In the lab, TaPd3 (I4/mmm) shows a volume of 15.01 Å³/atom (diffraction). At the SevenNet-l3i5 (machine-learned potential) level, TaPd3 (P6_3/mmc, no. 194) shows a mean atomic volume of 15.7 Å3/atom.
According to TASK, a neutral manganese-on-calcium antisite defect (Mn_Ca) in Ca2MnSbO6 (C2/m, no. 12) (40 atoms/cell) (remark: not the ground state) has a total spin moment per cell of 21 Bohr magnetons and a maximum site-projected spin moment of 4.648 Bohr magnetons.
At the SevenNet-0 (machine-learned potential) level, the (110) surface plane of CsPSSe2 (Immm, no. 71) (17.0 Å thick film) shows a surface energy of 0.03 J/m2.
At the DFT (PBEsol) level, Sc2Cr2CSi2 (C2/m) shows a smallest interatomic separation of 1.860 Å.
At the hybrid DFT (HSE06) level, a neutral native oxygen interstitial (O_i) in Ba2MgSbO6 (Fm-3m, no. 225) (relative to the pure elements, supercell of 30 atoms) (remark: doubtful: it includes the strain energy of another functional's geometry) shows a defect formation enthalpy ΔH_f of 1.09 eV.
According to DFT (PBEsol), Zr2NbSi2 (P4/mbm, no. 127) has a formation enthalpy of -0.93 eV atom⁻¹.
According to DFT-LDA, C4N2H12Br (P2_1/c, no. 14) (remark: doubtful: it includes the strain energy of another functional's geometry) has a formation enthalpy of -0.39 eV atom⁻¹.
At the PET-OMAD-S (machine-learned potential) level, Ba3Li2ZnCd3Ga6 (C2, no. 5) shows a shear sound speed (polycrystalline) of 1.719 km/s and a Debye temperature Θ_D from the average sound velocity of 199.9 K.
According to r2SCAN+rVV10+SOC, the (11-20) surface plane of CaAuAs (P-6m2, no. 187) (19.5 Å thick film) (remark: doubtful: it includes the strain energy of another functional's geometry) has a surface energy of 1.03 J/m2.
At the hybrid DFT (HSE06) level, a (11-20) film of GdCuO2 (about 7 Å thick (on the ordered crystal's own axes), with Co for the outermost Gd) shows a maximum site-projected spin moment of 6.937 Bohr magnetons.
According to r2SCAN-L, La5GaAl2 (I4/mcm, no. 140) has a density of states within about 0.4 eV of the Fermi energy of 1.069 states/eV per atom.
According to hybrid DFT (HSE06), a (110) slab of HfCu2In (roughly 9 Å in thickness, outermost Cu sites occupied by Ni) has a density of states within about 0.2 eV of the Fermi energy of 0.475 states/eV per atom.
At the WC level, aluminum replacing cadmium (Al_Cd) in Cs3CdBr5 (I4/mcm, no. 140) (substitution level 1/4) (remark: doubtful) shows a total spin moment per cell of 0.500 Bohr magnetons and a maximum site-projected spin moment of 0.216 Bohr magnetons.
At the DFT (PBEsol) level, TaNbW2Co6Ni6 (Imm2, no. 44) shows a polycrystalline longitudinal sound velocity of 6.026 km/s, a shear sound speed (polycrystalline) of 3.206 km/s and a Debye temperature Θ_D from the average sound velocity of 472.9 K.
At the DFT (r2SCAN) level, a neutral cobalt vacancy (V_Co) in Nb3Co (Pm-3n, no. 223) (32 atoms/cell) shows a density of states within about 0.4 eV of the Fermi energy of 1.001 states/eV per atom.
According to DFT (r2SCAN), a neutral copper-on-indium antisite defect (Cu_In) (site 1 of 3) in Pd6CuIn5 (C2/m, no. 12) (relative to the pure elements, supercell of 24 atoms) (remark: doubtful) has a defect formation enthalpy ΔH_f of 0.87 eV.
At the hybrid DFT (HSE06) level, W4SiSe7 (C2/m, no. 12) (middle dopant pair) (remark: doubtful: it includes the strain energy of another functional's geometry) shows a pairwise interaction energy ΔE_int (positive = repulsive) of -0.285 eV.
According to DFT (r2SCAN), zinc replacing copper (Zn_Cu) in Mg4La2PtCu (Amm2, no. 38) (substitution level 1/4) has a lattice parameter a of 8.177 Å, a lattice parameter b of 4.458 Å, a lattice constant c of 10.35 Å, a mean dopant-site bond length (CN = 9) of 2.945 Å and an atomic volume change ΔΩ/Ω_0 of 0.606 %.
At the HISS level, the (11-20) surface of SrHOBr (P63mc) (6.2 Å film) shows an ionisation energy of 7.44 eV.
According to DFT (r2SCAN), Zn3Hg5Se4Te4 (Cm, no. 8) has an energy of mixing ΔE_mix (reference states: Zn2SeTe and Hg2SeTe, both in space group P3m1) of 15.10 meV per atom.
At the r2SCAN-L level, boron replacing nitrogen (B_N) in V3Ga2N (P4_132, no. 213) (substitution level 1/4) shows a density of states within about 0.4 eV of the Fermi energy of 0.581 states/eV per atom.
According to DFT (r2SCAN), the (100) surface plane of SrScPt2Zn (I-4m2, no. 119) (8.3 Å thick film) has a ⟨d_NN⟩ of 2.688 Å, a geometric slab thickness excluding atomic radii of 6.377 Å and a smallest interatomic separation of 2.516 Å.
In experiments on AgF2 (Pbca), the volume is 13.59 Å³/atom (diffraction). At the rev-vdW-DF2 level, silver(II) fluoride (Immm, no. 71) shows a mean atomic volume of 14.6 Å3/atom.
At the r2SCAN+D4 level, a free-standing 2D crystal of gallium monochloride (C2/m, no. 12) (2 layers thick) shows a cleavage energy E_cl of 0.19 J/m2.
At the PBEsol+DMFT level, the (110) surface of FeN4 (P-1) (3.6 Å film) shows a largest local d moment surviving at long times in the paramagnet of 2.057 Bohr magnetons and a max. instantaneous d moment of 2.441 Bohr magnetons.
According to PET-OMat-S (machine-learned potential), Ni4Cu (C2/m) has a mean atomic volume of 10.9 Å3/atom.
According to hybrid DFT (HSE06), a neutral C-on-Al antisite in LaMn2Al2C (P4/mmm) (24-atom cell) has a density of states within about 0.4 eV of the Fermi energy of 0.269 states/eV per atom, a degree of spin polarisation around E_F of 14.10 %, a total spin moment per cell of 21.12 Bohr magnetons and a maximum site-projected spin moment of 2.977 Bohr magnetons.
According to HSE12s, the (100) surface of Sn5Se5S (C2/m) (12.2 Å film) has a theoretical energy band gap of 0.00 eV.
At the SevenNet-l3i5 (machine-learned potential) level, Fe4AsPO11 (P1) (remark: not the ground state) shows a mean atomic volume of 11.5 Å3/atom.
At the DFT (r2SCAN) level, the (11-20) surface plane of LaTaSi3 (P6_3/mmc, no. 194) (12.4 Å thick film) shows a theoretical energy band gap of 0.00 eV.
According to DFT (PBEsol), the (001) surface of CaRhP (P213) (12.3 Å film) has a surface energy of 1.43 J/m2.
At the PBEsol+U level, the (11-20) surface plane of BaOsCoO6 (P312, no. 149) (5.1 Å thick film) shows a net magnetic moment μ of 0.33 μ_B/atom.